Simulation summary

Formula, Symmetry, System, Functional, Volume [Å3/atom], experiment
monoclinic K3RhClF5, Cm, -, r2SCAN+SOC, 21, -
monoclinic La3Au2Sn4, C2/m, -, GGA-PBEsol, 27, -
hexagonal Cu7Ag, P-6m2, +0.75% biaxial strain in the (10-10) plane, MACE-MPA-0 (machine-learned potential), 13, -
rhombohedral YSc4N5, R-3m, -2% uniaxial strain along [1-100], GGA-PBEsol, 12, -
tetragonal MgPdAu6, I4/mmm, -1.6% biaxial strain in the (001) plane, PET-OMat-S (machine-learned potential), 17, -
orthorhombic MoWTl2O8, Immm, -, GGA-PBEsol, 13, -
tetragonal Pd9Ni2Au, P4/mmm, -, PET-OMat-S (machine-learned potential), 15, -
BaSrLuFeO6, F-43m, -, TM, 13, -
BiTe, Fm-3m, -, GGA-PBEsol, 33, volume 33.85 Å³/atom (diffraction)
Pt2CuZn, Pmmm, -, TM, 14, -
NbWCo8, P4/m, -, r²SCAN, 12, -
orthorhombic Zr2MnRh, Immm, -, MACE-MPA-0 (machine-learned potential), 17, -